Simulation summary

HSE06 hybrid DFT gives Pd7Cu in Fmmm an E_f of -0.1 eV atom⁻¹.
SCAN+rVV10 predicts that CGe2Si11 in Imm2 (biaxially strained by +2.4% in the (100) plane) has a calculated E_gap of 0.0 eV.
DFT (PBEsol) predicts that Ge2Mn3V3 in Pmm2 has an average volume per atom of 12 Å³ per atom.
HSE06 hybrid DFT predicts that B2 CoFe (biaxially strained by +1.5% in the (110) plane) has a magnetization M of 2.5 μ_B/atom. In the lab, unstrained CoFe (Pm-3m) shows a saturation moment per atom of 2.4 μB (nearly complete atomic order).
r2SCAN+SOC gives WMo2S2Se2Te2 in P3m1 (remark: doubtful: the smearing may have much effect on the result) a calculated E_gap of 0.0 eV.
PBEsol+DMFT predicts that Ag2CoNiAl4 in P4mm (on the lattice of Ru2CoNiAl4) has a largest local d moment surviving at long times in the paramagnet of 0.316 Bohr magnetons, a maximum short-time (τ = 0) d-shell moment of 1.315 Bohr magnetons and a m*/m_band of 1.392.
DFT (PBEsol) gives CoHfScZn in P4mm (FM ordering) an E_f of -0.3 eV atom⁻¹.
RS-DDH gives ordered NaTa0.5Nb0.5O3 in R3 a calculated E_gap of 4.7 eV.
PET-OMat-S (machine-learned potential) predicts that AsHgSn in C2 (remark: without LO-TO splitting) has an ω_max(Γ) of 222 cm-1.
optB88-vdW predicts that CsRbBrI in P4/mmm (-3% uniaxial strain along [100], other dimensions held) has a lowest q = 0 optical phonon frequency ν_opt (minus sign if imaginary) of 27.63 cm-1.
r2SCAN meta-GGA gives ordered V2In0.5Al0.5C in P-6m2 (3 GPa) an average volume per atom of 12 Å³ per atom.
PET-OMat-S (machine-learned potential) gives AsC2Mn4Ni in P-6m2 an E_f of 0.0 eV atom⁻¹.
r2SCAN meta-GGA gives O4Sn2Ti in P4_2/mbc (-3% axial strain in the [110] direction) a unit-cell parameter a of 8.445 Å, a c lattice constant of 5.965 Å, a volumetric mass density of 5.458 g/cm^3, a mean nearest-neighbor separation of 2.009 Å, a minimum first-shell distance around Ti of 1.948 Å and a distance from titanium to the furthest atom in its first coordination sphere of 1.994 Å. In experiments on unstrained O4Sn2Ti (P42/mbc), a = 8.492, c = 5.923 Å (X-ray diffraction).
DFT-LDA predicts that antifluorite K2O has a Hill shear modulus of 15.93 GPa, a Hill-averaged Young's modulus of 41.93 GPa, an elastic tensor component C11 of 77.04 GPa, an elastic tensor component C12 of 18.57 GPa and an elastic tensor component C44 of 10.35 GPa.
SevenNet-0 (machine-learned potential) gives AgBaPSe4 in I-4 (remark: without LO-TO splitting) an ω_max(Γ) of 369 cm-1.
DFT (PBEsol) predicts that K2Cu2TiSe4 in C222 has an E_onset (α = 10 μm⁻¹) of 2.045 eV, a reflectance at 589 nm of 32.27 %, a refractive index at 589 nm of 3.538, an Im(ñ) at 589 nm of 0.550, a refractive index at 193 nm of 1.971 and an Im(ñ) at 193 nm of 1.438.
DFT (PBEsol) gives GePZr3 in Cmcm an average volume per atom of 19 Å³ per atom.
r2SCAN meta-GGA predicts that Al2N8Sc3Y3 in R3m (-0.75% axial strain in the [1-100] direction) has an energy relative to the unstrained structure of 0.586 meV/atom and a longitudinal stress in uniaxial tension (+) or compression (−) of -2.145 GPa.
PET-MAD-S 1.6+D3(BJ) (machine-learned potential) predicts that AlGaInTe3 in Cm (biaxially strained by +1.6% in the (001) plane) has an energy relative to the unstrained structure of 2.909 meV/atom and a direction-averaged in-plane stress σip (positive for tension) of 0.856 GPa.
HSE06 hybrid DFT predicts that KScO2 in P63/mmc (at 10 GPa) has a unit-cell parameter a of 3.144 Å, a c lattice constant of 11.87 Å, a volumetric mass density of 3.793 g/cm^3, a mean nearest-neighbor separation of 2.239 Å and an average nearest-neighbor distance at the 6-coordinate Sc site of 2.113 Å. When KScO2 (α-NaFeO2 type, R-3m) at ambient pressure is measured, the density is 3.46 g/cm³ (powder).
r2SCAN meta-GGA gives CoRu7W2 in P3m1 (remark: doubtful) an average volume per atom of 14 Å³ per atom.
HSEsol gives BrGeH3 in Cmc2_1 a calculated E_gap of 5.2 eV.
r2SCAN meta-GGA predicts that HfTi2SnS8 in P3m1 (remark: doubtful: it includes the strain energy of another functional's geometry) has an E_f of -1.3 eV atom⁻¹.
DFT-LDA gives AlPdPt2 in P4/mmm a calculated E_gap of 0.0 eV.